First-principles data

Crystal, Symmetry, Case, Functional, Remark, Result, experiment
BaPbZr2O6, Amm2, "+2.4% biaxial strain parallel to (001), zero out-of-plane strain", HSE06@PBE, -, calculated band gap 4.80 eV, -
Sc2GaN3, P-3m1, -1% equibiaxial strain in (0001), PET-OMAD-S (machine-learned potential), -, "energy relative to the unstrained cell 3.305 meV/atom; mean in-plane stress, positive in tension -5.098 GPa", -
rock-salt RbH, Fm-3m, -, DFT (PBEsol), -, static permittivity 8.3, -
Mn4Hg3Pd, Im-3m, -, WC, "doubtful: the average over energy may be far from the value at the Fermi level itself, and can even change the other way", density of states within about 0.4 eV of the Fermi level 0.624 states/eV per atom, -
FeCoO2, P3m1, -, DFT (PBEsol), -, energy of formation -0.74 eV per atom, -
NiSi3P4, I-42m, -, MACE-MPA-0 (machine-learned potential), -, lowest optical phonon at the zone centre (negative if imaginary) 111.6 cm⁻¹, -
Ru2GeSi, P21, -0.75% uniaxial strain parallel to [010], DFT (PBE), doubtful: the gap is so narrow that the bands may be crossed or inverted, calculated band gap 0.13 eV, "unstrained RuSi0.5Ge0.5 (alloy, P213): band gap = 0.2 eV (electrical transport)"
RuNiGeSi, Pmn21, -3% uniaxial strain parallel to [100], DFT (PBEsol), -, volume 13.1 Å³ per atom, -